| compound | space group | system | expt. | method | result |
|---|---|---|---|---|---|
| Sn2Te3S | Cm | - | - | rev-vdW-DF2 | DOS near EF (about ±0.4 eV) 0.531 states/eV per atom |
| NbTaV₂O₈ | Immm, No. 71 | [001] axis strained uniaxially by +1.6% | - | revPBE | DOS near EF (about ±0.4 eV) 0.508 states/eV per atom; near-EF spin polarization 88.53 %; highest spin moment of any atom 1.391 Bohr magnetons |
| Zr5CuPb3 | P63/mcm | -1% biaxial strain in the (0001) plane | - | DFT-PBE | DOS near EF (about ±0.4 eV) 0.782 states/eV per atom; elastic strain energy 3.265 meV per atom; mean biaxial stress (tension positive) -2.478 GPa |
| MnB₂ (manganese diboride) | P6/mmm, No. 191 | - | ordered moment 2.6 μB (for Mn, by neutron diffraction) | r2SCAN+rVV10 | DOS near EF (about ±0.4 eV) 0.140 states/eV per atom; highest spin moment of any atom 3.019 Bohr magnetons |